{"formula": "AgIn₂PSe₂", "sg": "I4̄m2", "case": "-1% equibiaxial strain in (001)", "xc": "PET-MAD-S 1.6 (machine-learned potential)", "minimum optical phonon frequency ω_min at the Γ point (imaginary modes negative) [cm⁻¹]": 29.97}
{"formula": "CaMnSn", "sg": "P4/nmm", "xc": "PBEsol+SOC", "maximum spin magnetic moment on a single atom [Bohr magnetons]": 3.680, "magnitude of the largest atomic orbital magnetic moment [Bohr magnetons]": 0.033}
{"formula": "SrAu₅", "sg": "F4̄3m", "xc": "PET-MAD-S 1.6 (machine-learned potential)", "isotropic shear modulus μ (Hill approximation) [GPa]": 24.62, "aggregate Young's modulus Y (VRH) [GPa]": 68.27, "elastic stiffness c11 [GPa]": 125.7, "elastic stiffness c12 [GPa]": 87.74, "elastic stiffness c44 [GPa]": 29.28, "Poisson's ratio from the Hill-averaged bulk and shear moduli": 0.387}
{"formula": "Zr₂AlSi₂", "sg": "C2/c", "xc": "PET-OMat-S (machine-learned potential)", "bulk elastic modulus [GPa]": 126}
{"formula": "CaMg₂Ag₃", "sg": "P4/mmm", "xc": "GGA-PBEsol", "minimum optical phonon frequency ω_min at the Γ point (imaginary modes negative) [cm⁻¹]": 70.02}
{"formula": "GaAl3As4", "sg": "P3m1", "xc": "r²SCAN", "ρ [g/cc]": 4.089, "nearest-neighbor distance averaged over all atoms [angstrom]": 2.455, "cell parameter a [angstrom]": 4.003, "c [angstrom]": 13.18, "average distance from the Ga site to its 4 nearest neighbors [angstrom]": 2.459}
{"formula": "thortveitite-type indium pyrosilicate", "case": "+2% [001] uniaxial strain", "xc": "HSE", "cell parameter a [angstrom]": 6.604, "b [angstrom]": 8.572, "c [angstrom]": 4.810, "ρ [g/cc]": 4.982, "nearest-neighbor distance averaged over all atoms [angstrom]": 1.716, "shortest O nearest-neighbour distance [angstrom]": 1.612, "observed": "In2Si2O7 (C2/m): a = 6.626, b = 8.604, c = 4.707 Å (single crystal, 300 K, single-crystal X-ray diffraction, on the paper's own axes); unstrained In2Si2O7 (C2/m): density = 5112 kg/m³"}
{"formula": "4H hexagonal metallic silver", "case": "-1% equibiaxial strain in (0001)", "xc": "HSE", "calculated energy gap [eV]": 0.0, "observed": "unstrained Ag (phase not stated): band gap = 0 eV (a metal, no gap)"}
{"formula": "α-elemental boron", "sg": "R3̄m", "case": "-1.2% equibiaxial strain in (0001)", "xc": "HISS", "calculated energy gap [eV]": 2.0, "observed": "unstrained B (phase not stated): band gap = 1.55 eV (298 K)"}
{"formula": "MgCdZnO₃", "sg": "P3m1", "xc": "PBEsol+D3", "minimum optical phonon frequency ω_min at the Γ point (imaginary modes negative) [cm⁻¹]": 39.86}
{"formula": "Nb3Mo3Pt2", "sg": "R32", "xc": "SevenNet-l3i5 (machine-learned potential)", "mean atomic volume [A^3/atom]": 17}
{"formula": "SrAlGaB₂O₇", "sg": "R3", "case": "-3% equibiaxial strain in (0001)", "xc": "HSE", "out-of-plane strain normal to (0001) [%]": 2.742}
{"formula": "MgTi2O4", "sg": "Fd-3m", "case": "+2% uniaxial strain along [001]", "xc": "vdW-DF-C09", "calculated energy gap [eV]": 0.0}
{"formula": "CaMgAgY", "sg": "F4̄3m", "case": "uniaxial [110] strain of +3.6%, laterally clamped", "xc": "HSE", "mean density of states in a window of roughly ±0.2 eV centred on E_F [states/eV per atom]": 0.656, "mean carrier speed at the Fermi energy [10⁵ m/s]": 5.478, "strain-induced change in total energy [meV per atom]": 7.362, "longitudinal stress in uniaxial tension (+) or compression (−) [GPa]": 2.393}
{"formula": "BeCd₂Zn₂Te₅", "sg": "Imm2", "xc": "r²SCANh", "calculated energy gap [eV]": 2.2}
{"formula": "NaLaTe₂", "sg": "R3̄m", "xc": "GGA-PBEsol", "⟨ε_∞⟩": 7.405, "zero-frequency electronic refractive index (directional average)": 2.721}
{"formula": "Sc₂S₃ (discandium trisulfide)", "sg": "P3̄m1", "xc": "rev-vdW-DF2", "mean atomic volume [A^3/atom]": 21}
{"formula": "Na₂SrMgBi₂", "sg": "P4̄m2", "xc": "mBJ", "electron effective mass m* [m_0]": 0.12}
{"formula": "MgPtTe", "sg": "F4̄3m", "xc": "HSE", "mean density of states in a window of roughly ±0.2 eV centred on E_F [states/eV per atom]": 0.112}
{"formula": "Hg₄BeS₄Se", "sg": "R3m", "xc": "HSE", "E_f [eV atom⁻¹]": -0.4}
{"formula": "Cd₃HgS₂Se₂", "sg": "R3m", "case": "+2% equibiaxial strain in (101̄0)", "xc": "r²SCAN", "minimum optical phonon frequency ω_min at the Γ point (imaginary modes negative) [cm⁻¹]": 22.95}
{"formula": "ZrSn3Se8", "sg": "R-3m", "xc": "rVV10", "elastic stiffness c33 [GPa]": 37.77, "elastic stiffness c44 [GPa]": 6.19, "highest Γ-point phonon frequency of the simulation cell [cm⁻¹]": 221.0, "mixing enthalpy with respect to R3̄m SnSe₂ and R3̄m ZrSe₂ [meV per atom]": 40.59, "Poisson's ratio from the Hill-averaged bulk and shear moduli": 0.330}
{"formula": "Li₂SrS₂", "sg": "P3̄m1", "case": "in the Li₂SrSe₂ lattice", "xc": "HSE", "calculated energy gap [eV]": 4.3}
{"formula": "HfZr₂VN₄", "sg": "P3m1", "xc": "PET-OMat-S (machine-learned potential)", "elastic stiffness c44 [GPa]": 76.78, "Poisson's ratio from the Hill-averaged bulk and shear moduli": 0.295, "longitudinal wave velocity of the polycrystalline aggregate [km/s]": 6.779, "transverse elastic wave velocity in the polycrystal [km/s]": 3.656, "Θ_D (elastic) [K]": 543.8}
{"formula": "Zn2SiO4", "sg": "I-42m", "xc": "LDA", "orientationally averaged effective hole mass (harmonic average) [m_0]": 1.596, "isotropic shear modulus μ (Hill approximation) [GPa]": 33.20, "aggregate Young's modulus Y (VRH) [GPa]": 90.65, "elastic stiffness c11 [GPa]": 152.9, "elastic stiffness c12 [GPa]": 96.46}
{"formula": "TaSi", "sg": "Pnma", "case": "+0.5% uniaxial strain along [001]", "xc": "r²SCAN", "remark": "without LO-TO splitting", "ω_max(Γ) [cm⁻¹]": 450}
{"formula": "NiSiO₃ (nickel metasilicate)", "sg": "R3̄", "xc": "rigid-ion Morse (force field)", "remark": "without LO-TO splitting", "ω_max(Γ) [cm⁻¹]": 925}
{"formula": "Rb₂NaTiOF₅", "sg": "I4mm", "xc": "WC", "remark": "doubtful: it includes the strain energy of another functional's geometry", "E_f [eV atom⁻¹]": -3.0}
{"formula": "RbNaCdO₂", "sg": "C2/m", "xc": "MACE-MPA-0 (machine-learned potential)", "bulk elastic modulus [GPa]": 35}
{"formula": "Au2Te2Se", "sg": "C2/m", "xc": "PET-MAD-S 1.6 (machine-learned potential)", "bulk elastic modulus [GPa]": 75}
{"formula": "Ni₇Ge", "sg": "Fm3̄m", "case": "under biaxial strain of +3.6% in the (001) plane, other dimensions fixed", "xc": "PET-OMat-S (machine-learned potential)", "remark": "without LO-TO splitting", "ω_max(Γ) [cm⁻¹]": 255}
{"formula": "Sr2TiGeO6", "sg": "Fm-3m", "xc": "MACE-MPA-0 (machine-learned potential)", "minimum optical phonon frequency ω_min at the Γ point (imaginary modes negative) [cm⁻¹]": 31.68}